Simulation summary

Calculations on B1 PbSe with r²SCAN yield a calculated direct band gap of 0.66 eV. Experiment gives it a smallest direct gap of 0.29 eV (rocksalt, 300 K).

With r2SCAN, from the Fermi surface, we obtain for cubic Tl₂BiSb in Fm-3m a mean plasma energy ħω_p of 7.99 eV.

Calculations on rhombohedral ordered In₀.₅Ga₀.₅Te in R3m with r²SCAN yield a shear modulus G of 11 GPa and an elastic modulus of 27 GPa.

With r²SCAN, we obtain for Rb3Ag in C2/m a calculated bandgap energy of 0.0 eV.

Calculations on monoclinic Pt₄ZnSi₃ in Pm with r²SCAN yield a shear modulus G of 69 GPa and an elastic modulus of 184 GPa.

Calculations on trigonal NaLuCd₂Te₄ in P-3m1 (bands: hse06, direction: fastest, kelvin: 300, field: 100, length: 50) with ensemble Monte Carlo (on r2SCAN's valleys corrected by HSE06) yield a peak electron drift velocity of 0.65 10⁷ cm/s, a field strength at which the electron drift velocity rises to 90% of its maximum of 73 kV/cm, an electron drift velocity v_d at E = 100 kV/cm of 0.65 10⁷ cm/s, an average electron energy at 100 kV/cm of 0.271 eV, a mean electron velocity over the first 50 nm of travel (E = 100 kV/cm) of 0.75 10⁷ cm/s and a Monte Carlo electron mobility along the field of 90 cm² V⁻¹ s⁻¹.

Calculations on monoclinic Zr₈C₃N₄ in C2/m with r²SCAN yield a shear modulus G of 158 GPa and an elastic modulus of 384 GPa.

With Boltzmann equation in r2SCAN, we obtain for Mg2HgCdS4 in Pmm2 (temperature: 300) an average lattice thermal conductivity at 300 K from the Boltzmann transport equation with r2SCAN of 3.32 W/(m·K), a r2SCAN phonon thermal conductivity κ_ph in the direction of poorest heat conduction at 300 K of 1.62 W/(m·K), a r2SCAN anisotropy ratio (max/min) of the lattice thermal conductivity κ_L at 300 K of 2.6, a mean fractional phonon linewidth ⟨Γ/ω⟩ at T = 300 K from r²SCAN of 2.4 % and a Wigner coherence term as a fraction of the total lattice thermal conductivity at 300 K (r2SCAN, Boltzmann transport) of 3.43 %.

Calculations on Ti3Pd2CdO in Fd-3m with r²SCAN yield a calculated bandgap energy of 0.0 eV.

With a fit to the RPA's screening (on r2SCAN's bands), we obtain for Rb3Ca2VMo2O12 in C2/c a screening parameter μ of 1.29 Å⁻¹.

With r²SCAN, we obtain for Pd4BH2 in Cmmm a bulk elastic modulus of 167 GPa.

Calculations on orthorhombic KFeOS in Cmcm (temperature: 300) with HSE06 (remark: without scattering by spins) yield a lattice thermal conductivity along the most conductive direction at 300 K from the Boltzmann transport equation with HSE06 of 5.53 W/(m·K), a mean lattice contribution to the thermal conductivity at 300 K with all elements monoisotopic (Boltzmann equation, HSE06) of 3.00 W/(m·K), a κ_lat (a axis, 300 K, HSE06 BTE) of 2.48 W/(m·K), a HSE06-BTE κ_l ∥ b at 300 K of 0.94 W/(m·K) and a HSE06 κ_ph(300 K) along the crystallographic c axis from the Peierls–Boltzmann equation of 5.53 W/(m·K).

Calculations on rock-salt GaN in Fm-3m with r2SCANh yield a calculated bandgap energy of 1.9 eV. In experiments on GaN (P63mc), the band gap is 3.3 eV (0 K, direct).

With Boltzmann equation in PET-MAD, on a structure that the potential relaxed and DFT didn't, we obtain for Cu2PdO3 in Cccm (temperature: 300) an average phonon thermal conductivity at 300 K from Boltzmann transport with an ML potential of 28.20 W/(m·K), a lattice thermal conductivity along the most conductive direction at 300 K from the Boltzmann transport equation with a machine-learned potential of 32.43 W/(m·K), a lattice thermal conductivity along the least conductive direction at 300 K (BTE, machine-learned potential) of 23.19 W/(m·K), a κ_L,max/κ_L,min at 300 K (MLIP, BTE) of 1.40, a direction-averaged LTC in the isotopically pure limit at 300 K (MLP-based phonon BTE) of 29.07 W/(m·K) and an average phonon linewidth as a percentage of frequency at 300 K from a BTE calculation with a machine learning potential (MLP) of 1.01 %.

With HSE06, we obtain for columbite MgNb₂O₆ an average volume per atom of 11 Å^3/atom. In experiments on it, the volume is 11.31 Å³/atom (diffraction).

Calculations on orthorhombic Mg₃SnAs₂SeS in Pmm2 (temperature: 300) with Boltzmann equation in PET-MAD, on a structure that the potential relaxed and DFT didn't yield an average phonon thermal conductivity at 300 K from Boltzmann transport with an ML potential of 13.99 W/(m·K), a lattice thermal conductivity along the most conductive direction at 300 K from the Boltzmann transport equation with a machine-learned potential of 17.80 W/(m·K), a lattice thermal conductivity along the least conductive direction at 300 K (BTE, machine-learned potential) of 7.77 W/(m·K), a κ_L,max/κ_L,min at 300 K (MLIP, BTE) of 2.29, a direction-averaged LTC in the isotopically pure limit at 300 K (MLP-based phonon BTE) of 14.73 W/(m·K) and an average phonon linewidth as a percentage of frequency at 300 K from a BTE calculation with a machine learning potential (MLP) of 0.61 %.

With r2SCAN+rVV10, we obtain for orthorhombic LiGeB₆ in Cmce a formation enthalpy of -0.2 eV/atom.

With HSE06, we obtain for tetragonal Ta₉Co₈CuGa₂Ge₇ in I-4m2 a calculated bandgap energy of 0.6 eV.

With r2SCAN+rVV10, we obtain for the (100) surface of CsK2P in Fm-3m (another cut) (remark: may be polar) a surface energy γ of 0.6 J/m².

Calculations on rhombohedral Hg₃IrO₆ in R-3 with HSE06 yield a calculated direct band gap of 1.21 eV.

With r²SCAN, we obtain for a trigonal Sc₄TiTaMo₄C₁₀(10-17) slab in P-3m1 a surface energy γ of 1.8 J/m².

Calculations on rhombohedral TlW₃Re₃Se₈ in R3 (temperature: 900, bands: hse06, carriers: electrons, doping: 19) with r2SCAN's bands fitted to HSE06's (with spin-orbit coupling) yield an E_g of the adopted band structure in HSE06 with spin-orbit interaction of 1.27 eV.

With r2SCAN+U, we obtain for triclinic Cu₃CdFeGaTa₂O₁₂ in P-1 a shear modulus G of 99 GPa and an elastic modulus of 258 GPa.

Calculations on triclinic HoS₂ in P-1 with HSE06 yield a position of the strongest Raman peak above 50 cm⁻¹ (HSE06) of 500 cm^-1, a dS/dΩ of the strongest Raman line with ω > 50 cm⁻¹ (HSE06) of 538.5 10⁻⁹ per cm and steradian, a total Raman scattering efficiency above 50 cm⁻¹ (HSE06, LO modes excluded) of 1855.0 10⁻⁹ per cm and steradian, an area of the most intense Raman band as a percentage of the total spectral area (HSE06) of 29 % and a HSE06 maximum zone-center phonon frequency without the non-analytical term correction of 500 cm^-1.

Calculations on CaMgMn2O4 in Pc with r²SCAN yield a lowest optical phonon frequency at Γ of 88 cm^-1.

With r²SCAN, we obtain for trigonal Pt₂TiO₆ in P-31m a shear modulus G of 114 GPa and an elastic modulus of 296 GPa.

Calculations on tetragonal ErYSe₂ in P4/mmm with r²SCAN yield a shear modulus G of 35 GPa and an elastic modulus of 94 GPa.

With an independent-particle absorption spectrum (r2SCAN+rVV10, shifted to HSE06's gap), we obtain for orthorhombic Ag₃PTe₄ in Pmn2₁ a calculated absorption onset relative to the band gap of 0.05 eV, a Δn(589 nm) of 0.501 and a real refractive index (589 nm) of 3.29.

Calculations on GaSb-I (temperature: 300) with Boltzmann equation in r2SCAN yield a r2SCAN direction-averaged lattice thermal conductivity κ_L at 300 K of 37.7 W/(m·K), a lowest principal lattice thermal conductivity at 300 K from the phonon Boltzmann equation with r2SCAN force constants of 37.71 W/(m·K), a r2SCAN Boltzmann-transport lattice thermal conductivity anisotropy (highest/lowest direction) at 300 K of 1.00, a mean relative phonon linewidth at 300 K (BTE, r2SCAN) of 0.50 % and a Wigner coherence term as a fraction of the total lattice thermal conductivity at 300 K (r2SCAN, Boltzmann transport) of 0.00 %. In the lab, it shows a thermal conductivity of 40 W/(m K) (300 K).

With optB86b-vdW, we obtain for tetragonal ordered Ge₀.₇₅Si₀.₂₅S₂ in P-4 a formation enthalpy of -0.4 eV/atom.

With r²SCAN, we obtain for a half-Heusler HfCoSb(210) slab (spin-unpolarized) a surface energy γ of 2.1 J/m².

Calculations on rhombohedral BiInO₃ in R3c with HSE06 yield an average volume per atom of 15 Å^3/atom. Experimentally, BiInO3 (Pna21) has a volume of 13.99 Å³/atom (diffraction).